First-principles data

Within a learned potential, at 300 K with vibrations, on a structure that the potential relaxed and DFT didn't, Al6Ca4O12Te in I-43m is found to have a volume at 300 K with vibrations by a learned potential of 16.65 Å³ per atom.
Within a learned potential, at 300 K with vibrations, on a structure that the potential relaxed and DFT didn't, LaAlTeO6 in P6322 is found to have a volume at 300 K with vibrations by a learned potential of 12.85 Å³ per atom.
Within a learned potential, at 300 K with vibrations, on a structure that the potential relaxed and DFT didn't, HfGeO4 (hafnium germanate) in I41/a is found to have a volume at 300 K with vibrations by a learned potential of 10.28 Å³ per atom. Experimentally, it has a volume of 10.34 Å³/atom (diffraction).
Within a learned potential, at 300 K with vibrations, on a structure that the potential relaxed and DFT didn't, BeGaBO4 in R3 is found to have a volume at 300 K with vibrations by a learned potential of 8.92 Å³ per atom.
CoVHf in Imma was studied in a learned potential, at 300 K with vibrations, on a structure that the potential relaxed and DFT didn't, where its volume at 300 K with vibrations by a learned potential equals 14.99 Å³ per atom.
Within a learned potential, at 300 K with vibrations, on a structure that the potential relaxed and DFT didn't, VSrCs2F6 in Fm-3m is found to have a volume at 300 K with vibrations by a learned potential of 18.16 Å³ per atom.
WY2N4 in Pnma was studied in a learned potential, at 300 K with vibrations, on a structure that the potential relaxed and DFT didn't, where its volume at 300 K with vibrations by a learned potential equals 15.36 Å³ per atom.
PdSrCs2F6 in Fm-3m was studied in a learned potential, at 300 K with vibrations, on a structure that the potential relaxed and DFT didn't, where its volume at 300 K with vibrations by a learned potential equals 18.90 Å³ per atom.